{"compound": "SrThAsP", "space_group": "R3m", "system": "(11-20) surface", "method": "r2SCAN+rVV10", "specific surface energy [J m-2]": 1.36}
{"compound": "Mg(C2H3O2)2·2H2O", "space_group": "C2/c", "method": "r2SCAN+rVV10", "crystal density [g cm⁻³]": 1.63, "cohesive energy [eV/atom]": 4.48}
{"compound": "KNaNbOF5", "space_group": "Pna2_1", "method": "DFT-r2SCAN", "electronic part of the relative permittivity (εel)": 2.12, "frequency of the lowest-lying optic mode at the zone centre [cm^-1]": 45, "highest phonon frequency at Γ with the non-analytical term correction [cm^-1]": 959, "average frequency of the IR-active modes [cm^-1]": 151}
{"compound": "CuBe", "space_group": "P2_13", "system": "spin-orbit: if heavy", "method": "linear response in r2SCAN", "electron-phonon coupling constant": 0.72}
{"compound": "Dy3PaNi4B16", "space_group": "I-4m2", "system": "(211) surface, no spin", "method": "DFT-r2SCAN", "specific surface energy [J m-2]": 2.41}
{"compound": "K2Mg3Te4", "space_group": "Cm", "method": "r2SCAN+rVV10", "crystal density [g cm⁻³]": 3.49, "cohesive energy [eV/atom]": 3.05}
{"compound": "Mg2TiH6", "space_group": "P-3m1", "method": "DFT-r2SCAN", "shear modulus of elasticity [GPa]": 29, "elastic modulus (E) [GPa]": 66}
{"compound": "KNaGa2BiSb7(011)", "space_group": "Pmn2_1", "method": "r2SCAN+rVV10", "remark": "may be polar", "specific surface energy [J m-2]": 0.57}
{"compound": "BiNOF6", "space_group": "P-1", "method": "DFT-HSE06", "computed Eg [eV]": 4.85}
{"compound": "BaNb2Te4", "space_group": "Pbcm", "system": "temperature: 600, bands: hse06, carriers: holes, doping: 19", "method": "phonons at Γ and the response to a field (r2SCAN)", "DC dielectric constant specified in the AMSET settings": 16.8, "effective polar phonon frequency in energy units [meV]": 14}
{"compound": "HfGeTe", "space_group": "P4/nmm", "method": "r2SCAN+rVV10", "shear modulus of elasticity [GPa]": 66, "elastic modulus (E) [GPa]": 163}
{"compound": "famatinite InGa3As4", "method": "DFT-r2SCAN", "computed Eg [eV]": 0.62, "experimental value": "In0.25Ga0.75As (alloy, F-43m): band gap = 1.18 eV (film, strained on GaAs, optical measurement)"}
{"compound": "hafnium dioxide (HfO2)", "space_group": "Pnma", "method": "DFT-r2SCAN", "volume per atom [A^3/atom]": 11.7, "experimental value": "HfO2 (P21/c): volume = 11.53 Å³/atom (diffraction)"}
{"compound": "YNbB4", "space_group": "P6/mmm", "system": "(11-28) surface", "method": "DFT-r2SCAN", "E_vac − EF [eV]": 3.52}
{"compound": "AuGaTeS", "space_group": "Pna2_1", "method": "DFT-r2SCAN", "bulk modulus B0 [GPa]": 40}
{"compound": "Ag2InGaTe4", "space_group": "I-4", "system": "(211) surface", "method": "r2SCAN+rVV10", "specific surface energy [J m-2]": 0.48}
{"compound": "Zr6N5", "space_group": "I4/mmm", "method": "DFT-r2SCAN", "logarithmic average phonon frequency ω_log in r2SCAN [meV]": 22.2, "λL (clean limit, r2SCAN) [nm]": 66, "clean-limit coherence length [nm]": 10, "Fermi-surface variation of the superconducting energy gap Δ calculated with r2SCAN [%]": 47, "electron–phonon coupling constant times mean square phonon energy in r2SCAN [meV²]": 1216}
{"compound": "CaLaAgSeS2", "space_group": "R3m", "method": "DFT-r2SCAN", "volume per atom [A^3/atom]": 26.2}
{"compound": "CsRbZrTe3", "space_group": "P2_1/c", "method": "DFT-r2SCAN", "computed min. direct gap [eV]": 0.62}
{"compound": "MgF2", "space_group": "Pa-3", "method": "DFT-HSE06", "computed min. direct gap [eV]": 9.39, "experimental value": "MgF2 (P42/mnm): band gap = 12.0 eV"}
{"compound": "MgCdSn2P4", "space_group": "I-4", "method": "r2SCAN+rVV10", "bulk modulus B0 [GPa]": 66}
{"compound": "Ca2La(O2)2F3", "space_group": "Cmcm", "method": "DFT-HSE06", "computed Eg [eV]": 5.56}
{"compound": "AlSiCN", "space_group": "Pmn21", "method": "DFT-r2SCAN", "shear modulus of elasticity [GPa]": 162, "elastic modulus (E) [GPa]": 391}
{"compound": "AgCuVO4", "space_group": "Pnma", "system": "temperature: 300", "method": "Boltzmann equation in PET-MAD, on a structure that the potential relaxed and DFT didn't", "mean LTC at 300 K (phonon Boltzmann equation, machine-learned force field) [W/m·K]": 1.48, "phonon thermal conductivity in the direction of highest conductivity at 300 K from Boltzmann transport calculations with an ML potential [W/m·K]": 1.76, "phonon thermal conductivity κph in the direction where it is lowest, from the Boltzmann equation with an ML potential at 300 K [W/m·K]": 1.32, "lattice thermal conductivity anisotropy ratio κ_max/κ_min at 300 K (BTE, machine-learned potential)": 1.33, "MLIP-BTE average κ_lat at 300 K with no isotope scattering [W/m·K]": 1.48, "average phonon linewidth-to-frequency ratio at 300 K from the Boltzmann transport equation with a machine-learned interatomic potential [%]": 5.12}